Benchmark for pyr-FeF3

Volume
- measured: 17.20 Å³/atom (diffraction)
- calculated, r2SCAN+U: 17.39 Å³/atom
- calculated, PBE+U: 18.03 Å³/atom
- calculated, r2SCAN: 17.27 Å³/atom
- calculated, r2SCAN+U+rVV10: 17.24 Å³/atom
- calculated, PBE: 17.86 Å³/atom